When a two-dimensional (2D) nanosheet of ScInS₃ in P2₁/m, monoclinic (number of layers: 2) is calculated with r²SCAN+rVV10, the valence band maximum below the vacuum level is 6.72 eV.
When the (110) facet of MgScHfFe in P4mm, tetragonal (8.6 Å thick layer) is calculated with PBEsol+DMFT, the largest persistent d-electron local moment in the paramagnet is 0.228 μ_B, the maximum instantaneous local moment of a d shell is 1.747 μ_B and the quasiparticle mass enhancement 1/Z is 1.116.
When a (100) film of ZrNb2C2 (about 10 Å thick (on the ordered crystal's own axes), with B for the outermost C) is calculated with HSE06 hybrid DFT, the N(E) within ~0.2 eV of E_F is 0.347 states/eV per atom.
We ran r2SCAN meta-GGA on ZrPdAg in P4/nmm, tetragonal and found that its a-axis lattice constant is 3.404 Å and its cell length c is 9.439 Å.
When CrIr3 in P63/mmc is calculated with r²SCAN+rVV10, the ΔE_f is -0.20 eV/atom.
When Cs₂Rh₂NiS₄ in Fmmm, orthorhombic is calculated with HSE06 hybrid DFT (remark: doubtful), the computed band gap is 0.91 eV.
When the (10-10) facet of Pd₃AgCu₂ in P-3m1, trigonal (9.4 Å thick layer) is calculated with EAM (force field), the surface energy σ is 1.54 J/m^2.
When a neutral Se vacancy in NaLaSe2 in R-3m (52-atom cell) is calculated with DFT (PBEsol) (remark: doubtful: the moment doesn't fit the electron count, so bands are partly filled on this k-mesh), the total magnetic moment per cell is 1.246 μ_B and the largest local spin magnetic moment μ_spin is 0.069 μ_B.
When the (101) facet of Nb₅Ir₄Pd in P4/mmm, tetragonal (8.4 Å thick layer) is calculated with PET-OMAD-S (machine-learned potential), the surface energy σ is 2.71 J/m^2.
We ran DFT (PBEsol) on the (101) facet of CaPb in P4/mmm, tetragonal (11.2 Å thick layer) and found that its surface energy σ is 0.61 J/m^2.
When the (010) facet of PdNi₂Ge₂ in Pm, monoclinic (12.9 Å thick layer) is calculated with r²SCAN+rVV10, the surface energy σ is 1.76 J/m^2.
When a (100) film of ScHfIr2 (about 9 Å thick ({110} on the underlying cubic axes), with Cu for the outermost Ir) is calculated with HSE06 hybrid DFT (remark: doubtful), the N(E) within ~0.2 eV of E_F is 0.562 states/eV per atom.
When neutral v_Ru (site 2 of 3) in Ru₅CoAl₆ in P4/mmm, tetragonal (simulation box of 24 atoms) is calculated with HSE06 hybrid DFT, the N(E) within ~0.4 eV of E_F is 0.489 states/eV per atom.
We ran MS0 on Se substituting for S (next to 3 Cd and 3 Pb) in Pb2CdS3 in P-3m1 (1 in 27) (remark: doubtful: it includes the strain energy of another functional's geometry) and found that its substitution energy is 0.05 eV.
We ran HSE06 hybrid DFT on lanthanum monosilicide in Cmcm, orthorhombic and found that its Debye temperature from elastic wave velocities is 339.5 K. When LaSi (Pnma) is measured, the Debye temperature is 317 K (ceramic, calorimetric, heat capacity).
When Bi_Si in Sc₂Rh₅B₂Si in P4/mbm, tetragonal (on 1 of 4 sublattice sites) is calculated with HSE06 hybrid DFT, the substitution energy is 2.32 eV.
We ran SG4 on the (11-20) facet of BeZn₃S₂Se₂ in R3m, rhombohedral (5.7 Å thick layer) and found that its CBM depth below vacuum is 3.59 eV.
We ran HSE12s on the (100) surface of Rh2Pt in Pnma (5.4 Å film) and found that its N(E) within ~0.2 eV of E_F is 1.235 states/eV per atom.
We ran HSE06 hybrid DFT on the (11-20) facet of RbNaHg₂Br₆ in R-3, rhombohedral (10.7 Å thick layer) (remark: doubtful: the cells may differ in a second way, such as a distortion that only some of them made, so their differences needn't come from the stated change) and found that its valence band maximum below the vacuum level is 7.53 eV.
We ran HISS on the (010) surface of Lu2Si2O7 in P21/c (15.9 Å film) and found that its computed band gap is 6.60 eV. As measured, bulk Lu2Si2O7 (C2/m) has an optical gap of 7.15 eV (10 K, exciton peak in synchrotron VUV luminescence excitation).
When Si₂CGe in C2/m, monoclinic is calculated with r2SCAN meta-GGA, the N(E) within ~0.2 eV of E_F is 0.101 states/eV per atom.
When TaNi₃ in P6₃/mmc, hexagonal is calculated with r2SCAN meta-GGA, the N(E) within ~0.2 eV of E_F is 0.488 states/eV per atom.
We ran HSE06 hybrid DFT on In_Au (site 1 of 2) in Ba₈RhAu₄ in R-3m, rhombohedral (on 1 of 8 sublattice sites) (remark: doubtful: it includes the strain energy of another functional's geometry) and found that its substitution energy is 1.01 eV.
We ran HSE12s on the (010) facet of Ru₂Co₂NiAl₅ in Amm2, orthorhombic (8.1 Å thick layer) (remark: doubtful) and found that its work function Φ is 4.58 eV.
We ran DFT (PBEsol) on the (001) facet of ZrTaW₂C₄ in P2₁/m, monoclinic (9.0 Å thick layer) and found that its computed band gap is 0.00 eV.
When Ru_In in delafossite copper indium oxide (on 1 of 7 sublattice sites) is calculated with vdW-DF-cx, the total magnetic moment per cell is 1.039 μ_B and the largest local spin magnetic moment μ_spin is 0.816 μ_B.
We ran DFT (PBEsol) on Ba₄In₄As₃P in Pm, monoclinic and found that its ΔE_f is -0.82 eV/atom.
We ran r²SCAN+rVV10 on the (110) facet of MnRhNiGa in F-43m, cubic (6.2 Å thick layer) and found that its N(E) within ~0.2 eV of E_F is 0.497 states/eV per atom, its degree of spin polarisation around E_F is -10.76 % and its largest local spin magnetic moment μ_spin is 4.189 μ_B.
When the (110) facet of HfZr₂Zn₃ in P4/mmm, tetragonal (7.0 Å thick layer) is calculated with SOGGA, the N(E) within ~0.2 eV of E_F is 1.140 states/eV per atom.
When the (101) facet of LaZnPO in P4/nmm, tetragonal (7.3 Å thick layer) is calculated with HSE06 hybrid DFT, the surface energy σ is 0.81 J/m^2.
When the (101) facet of Rh₄CoAl₅ in P4/mmm, tetragonal (11.6 Å thick layer) is calculated with HSE06 hybrid DFT, the magnetic moment per atom is 0.10 Bohr magnetons per atom.
We ran BEEF-vdW on the (010) facet of Sn₅GeSe₆ in C2/m, monoclinic (12.5 Å thick layer) and found that its computed minimum direct band gap is 0.875 eV.